Computed values

| Crystal | Symmetry | System | Method | Remark | Result | experiment |
|---|---|---|---|---|---|---|
| triclinic BaPb₂As₂O₈ | P1 | ε_biax = +2% in the (010) plane, all other strains zero | PBEsol | - | hole effective mass m_h* harmonically averaged over directions 1.694 mₑ; strain energy E_s 4.569 meV per atom; mean in-plane normal stress in the tension-positive convention 2.585 GPa | - |
| tetragonal CPb₃ | P4̄m2 | biaxially strained by +3% in the (001) plane | PBEsol | - | density of states within about 0.2 eV of the Fermi energy 0.550 states/eV per atom; Fermi velocity averaged over the Fermi surface 6.417 10⁵ m/s; mean in-plane normal stress in the tension-positive convention 1.718 GPa | - |
| HfGe2SiO8 | Immm | - | PET-MAD-S 1.6 (machine-learned potential) | - | lowest zone-center optical phonon frequency (negative if imaginary) -179.8 cm-1 | - |
| YPtBi | F-43m | -4.5% biaxial strain in the (111) plane | HSE06 | - | theoretical VBM–CBM gap 0.00 eV | - |
| cubic Zr₃Sn | Fm3̄m | - | PBE | - | density of states within about 0.2 eV of the Fermi energy 1.455 states/eV per atom; Fermi velocity averaged over the Fermi surface 2.306 10⁵ m/s | - |
| trigonal Ge₂SbBiSe₅ | P3m1 | - | rev-vdW-DF2 | - | formation energy from the elements -0.29 eV per atom | - |
| orthorhombic WCoPtNi | Pmmm | - | PBEsol | - | formation energy from the elements -0.06 eV per atom | - |
| orthorhombic TiHfO₄ | Cmmm | - | PBE | - | average electron effective mass 0.96 mₑ | - |
| orthorhombic HfZrSn₂O₈ | Cmm2 | - | LDA | doubtful: it includes the strain energy of another functional's geometry | formation energy from the elements -2.91 eV per atom | - |
| rhombohedral Cd₅S₃Se₂ | R3m | +0.75% [0001] uniaxial strain | PBEsol | - | theoretical lowest direct band-gap energy E_dir 0.546 eV | - |
| hexagonal silica | P6₄22 | ε_biax = -2.4% in the (0001) plane, all other strains zero | PBE | - | average electron effective mass 0.54 mₑ | SiO2 (amorphous): electron mass 0.5 m_e (film, tunnelling effective mass, thermally grown thin oxide, Fowler-Nordheim tunnelling) |
| trigonal Sc₂BN₃ | P3̄m1 | - | PET-OMat-S (machine-learned potential) | - | elastic modulus C11 102.0 GPa; elastic modulus C12 433.3 GPa; elastic modulus C13 115.6 GPa; elastic modulus C33 458.4 GPa; elastic modulus C44 -40.17 GPa | - |
| ZrSiC2 | P3m1 | - | MACE-MPA-0 (machine-learned potential) | - | atomic volume 13.5 A^3/atom | - |
| rhombohedral Cs₆OI₄ | R3̄c | - | SevenNet-0 (machine-learned potential) | - | atomic volume 52.6 A^3/atom | - |
| MoSiAs | P4/nmm | - | PET-OMAD-S (machine-learned potential) | - | elastic modulus C44 85.60 GPa; ν_VRH 0.317; longitudinal sound speed in the polycrystalline material 5.858 km s⁻¹; isotropic aggregate V_S 3.032 km s⁻¹; Debye temperature Θ_D from the average sound velocity 409.1 K | - |
| trigonal Be₂Zn₂S₃Se | P3m1 | - | PBEsol | - | lowest zone-center optical phonon frequency (negative if imaginary) 61.08 cm-1; mean electronic dielectric constant ε_∞ 5.897; static refractive index n(0) averaged over directions 2.428; signed birefringence (n_ε − n_ω) 0.037 | - |
| Li2SbNbO6 | R-3 | - | PBE+U | - | theoretical lowest direct band-gap energy E_dir 3.282 eV | - |
| β-antimony trioxide | - | biaxially strained by +0.5% in the (010) plane | PBEsol | - | lattice constant a 4.954 angstrom; b lattice parameter 12.34 angstrom; lattice parameter c 5.435 angstrom; ρ_calc 5.826 g/cm3; mean nearest-neighbor separation 2.022 angstrom; shortest Sb–neighbor distance in the first coordination shell 2.012 angstrom | Sb2O3 (Pccn): a = 4.9, b = 12.449, c = 5.41 Å (diffraction, on the paper's own axes); unstrained Sb2O3 (valentinite, Pccn): density 5.7 g/cm³ |
| tetragonal Pb₂SSe | P4/mmm | +1% [001] uniaxial strain | LAK | - | strain energy E_s 0.943 meV per atom; stress along the uniaxial loading direction (positive for tension) 1.019 GPa | - |
| calcite-type vanadium borate | R3̄c | - | optB88-vdW | - | net spin moment 0.40 μB per atom | net moment 0.362 μB/atom (from static magnetisation) |
| trigonal Li₃LaBi₂ | P3̄m1 | - | PBE+D3(BJ) | - | atomic volume 23.4 A^3/atom | volume 24.06 Å³/atom (200 K, diffraction) |
| tetragonal PbZrO₂Se | P4/mmm | at a pressure of 2.5 GPa | MACE-MPA-0 (machine-learned potential) | without LO-TO splitting | highest optical phonon frequency at Γ 386 cm-1 | - |
| rhombohedral BiSbSe₂Te | R3m | biaxially strained by +1.2% in the (0001) plane | PBE+D3(BJ) | - | strain energy E_s 1.955 meV per atom; mean in-plane normal stress in the tension-positive convention 0.900 GPa | - |
| tetragonal Pd₄Se | P4̄2₁c | biaxially strained by +0.5% in the (001) plane | PET-OMAD-S (machine-learned potential) | - | atomic volume 15.4 A^3/atom | - |
| eskolaite (chromia) | - | biaxially strained by +2% in the (101̄0) plane | WC | - | maximum local spin moment 2.658 μB | unstrained Cr2O3 (R-3c): ordered moment 2.8 μB (for Cr, 4.2 K) |
| Li6ZnO4 | P42/nmc | - | rigid-ion Morse (force field) | without LO-TO splitting | highest optical phonon frequency at Γ 736 cm-1 | - |
| AlAg | Pm-3m | - | optB88-vdW | - | density of states within about 0.2 eV of the Fermi energy 0.439 states/eV per atom; Fermi velocity averaged over the Fermi surface 9.594 10⁵ m/s | - |
| trigonal AuInSe₂ | P3m1 | - | r2SCAN | - | density of states within about 0.2 eV of the Fermi energy 0.153 states/eV per atom | - |
| trigonal Mg₅In₃ | P3m1 | lattice fixed to that of Cd₅In₃ | PBE | - | density of states within about 0.2 eV of the Fermi energy 0.436 states/eV per atom | - |
| cubic Li₂AgSn | F4̄3m | - | RPBE | without LO-TO splitting | highest optical phonon frequency at Γ 327 cm-1 | - |
| orthorhombic Si₇Ge₃Sn₄ | Imm2 | +0.5% [010] uniaxial strain | r2SCAN | - | atomic volume 24.5 A^3/atom | - |
| CrCo2Al | Fm-3m | +1.5% biaxial strain in the (111) plane | LDA | - | density of states within about 0.2 eV of the Fermi energy 1.076 states/eV per atom; Fermi velocity averaged over the Fermi surface 1.194 10⁵ m/s; DOS spin polarization near E_F 96.26 %; maximum local spin moment 1.395 μB | - |